Calculated properties

DFT (r2SCAN) run on CaGa2O4 in Pna2_1, orthorhombic, (110) surface finished: surface energy = 0.9 J/m2
DFT (PBEsol) run on Ac3O4 in P-3m1, trigonal, (01-12) surface finished: surface energy = 0.7 J/m2
r2SCAN+rVV10 run on Na4Ag2MnCl8 in Pmmm, orthorhombic finished: formation energy = -1.6 eV/atom
DFT (r2SCAN) run on Ti5V7Ge8C8 in P-3m1, trigonal finished: shear modulus = 110 GPa, Young's modulus = 275 GPa
hybrid DFT (HSE06) run on Al5Si4C4N5 in P3m1, trigonal finished: calculated least direct gap = 2.24 eV
DFT (r2SCAN) run on Te2O5 in P21 finished: bulk modulus = 52 GPa
DFT (r2SCAN) run on rocksalt CaS in Fm-3m, cubic finished: bulk modulus = 61 GPa [measured: bulk modulus 64 GPa (high-pressure equation of state)]
DFT (r2SCAN) run on Cu2S in Cmcm, orthorhombic finished: density = 5.44 g/cm³, energy above competing phases = 19 meV/atom, cohesive energy = 3.78 eV/atom [measured: Cu2S (chalcocite, monoclinic, P21/c): density 5.6 g/cm³; Cu2S (phase not stated): cohesive energy 3.55 eV per atom (heats of formation)]
DFT (r2SCAN) run on BeS in R3m finished: magnetic moment = 0.0 μB/atom
the study of doping limits (r2SCAN, against HSE06's band edges) run on LaSe2 in P2_1/c, monoclinic finished: p-type doping limit above the valence-band top = -0.59 eV
the study of a defect (r2SCAN+rVV10, against HSE06's band edges, with one trapped carrier's self-interaction removed) run on HfSnO3 in R-3, rhombohedral, substitutional N impurity at the O site (NO) finished: defect's formation energy in mid-gap, under the growth that favours it = 1.44 eV
DFT (r2SCAN) run on In2Al2C in R-3m finished: formation energy = 0.0 eV/atom
DFT (r2SCAN) run on La2CuGaO6 in P2_1/c, monoclinic finished: volume = 12 Å³/atom
a Pourbaix diagram (r2SCAN, with tabulated energies of ions and oxides) run on Cu15Sb4BTe20 in I-4, tetragonal, pH: 7 finished: driving force to decompose in water at pH 7 and 1.23 V = 2.89 eV per atom, share of its atoms other than O and H that dissolve or leave as gas at pH 7 and 1.23 V = 50 %, volume of the solids with oxygen that it turns into at pH 7 and 1.23 V, over its own = 0.5
DFT (r2SCAN) run on SrYMgTaO6 in P-1 finished: bulk modulus = 157 GPa
r2SCAN+rVV10 run on K8Ag8Mg8HfSn7O32 in P1, triclinic finished: magnetic moment = 0.0 μB/atom
the study of adsorption in the RPA (on RPBE's orbitals and structures) run on Li2MgPd2 in I4/mmm, tetragonal, (001) surface, sites: 2 finished: energy of H on one atom less that at its best other site, in the RPA = -0.23 eV, energy of CO on one atom less that at its best other site, in the RPA = 0.12 eV
r2SCAN+U run on CaFeTeO6 in P312, trigonal finished: volume = 13 Å³/atom
DFT (r2SCAN) run on TlCoRhO4 in Pmmn, orthorhombic finished: shear modulus = 30 GPa, Young's modulus = 81 GPa
r2SCAN+D4 run on Cu2TiTe4 in P-3m1, trigonal finished: mean surface energy of the equilibrium shape = 0.30 J/m², share of the equilibrium shape on its main form of face = 53 %, flatness of the equilibrium shape = 3.24, elongation of the equilibrium shape = 1, sphericity of the equilibrium shape = 0.74, formation energy of a 5 nm particle = -0.309 eV per atom
hybrid DFT (HSE06) run on Sn3O2Br2 in C2/m, monoclinic finished: calculated band gap = 2.2 eV
DFT (r2SCAN) run on LaRuPtSi2 in P4/nmm, tetragonal, (104) surface finished: surface energy = 1.6 J/m2
DFT (r2SCAN) run on CsZr8Te9 in P-6m2, (0001) surface finished: work function = 1.8 eV
DFT (r2SCAN) run on MnAl7Nb8O31F in Cm (remark: the magnetic order is undecided) finished: largest atomic moment = 3.98 μB, magnetisation = 0.10 T, lead of parallel spins over the best other order = 0.0 meV per magnetic atom
the Hubbard-I limit (on PBEsol, with multiplets scaled to measurement) run on SmRu2Si2 in I4/mmm, tetragonal finished: f ion's valence in the Hubbard-I limit = 3, energy to bring an electron from the filled bands into the f shell, in the Hubbard-I limit = 1.5 eV
DFT (r2SCAN) run on In2GaAlO6 in P-1 finished: shear modulus = 67 GPa, Young's modulus = 176 GPa
DFT (r2SCAN) run on Ni9Si2As in P4/mmm, tetragonal finished: volume = 11 Å³/atom
DFT (r2SCAN) run on SrCe2O4 in Pnma, orthorhombic, neutral missing Sr atom (VSr) finished: change of the net moment by a vacancy = -2 μB
DFT (r2SCAN) run on chalcopyrite AgAlTe2, (110) surface finished: ionization potential = 5.6 eV
DFT (r2SCAN) run on YThCu6Be4 in P6/mmm, hexagonal, (11-24) surface finished: work function = 3.7 eV
DFT (r2SCAN) run on CsBaSr2Ge4 in Pmmn, orthorhombic finished: volume = 32 Å³/atom
DFT (r2SCAN) run on AuCO3 in Cmcm, (100) surface (remark: perhaps lowered by a distortion) finished: surface energy = 0.1 J/m2